Computed values

crystal  symmetry  expt.  functional  result
orthorhombic calcium zirconium oxide  -  -  BEEF-vdW  single-crystal elastic constant C33 247 GPa; single-crystal elastic constant C44 80.9 GPa; single-crystal elastic constant C66 88.2 GPa
RTP (RTP)  -  a = 12.963, b = 6.503, c = 10.562 Å (293 K, diffraction, on the paper's own axes)  B3LYP  unit-cell edge length a 13.099 Å; unit cell dimension b 6.574 Å; length of lattice vector c 10.633 Å
uranium diarsenide (UAs2)  P4/nmm, #129  a = 3.962, c = 8.134 Å  rev-vdW-DF2  unit-cell edge length a 3.952 Å; length of lattice vector c 8.038 Å
CsCl-type TlI  Pm-3m  TlI (Cmcm): formation enthalpy -123.8 kJ/mol, or -0.6416 eV/atom (298 K)  r²SCANh  enthalpy of formation -0.76 eV per atom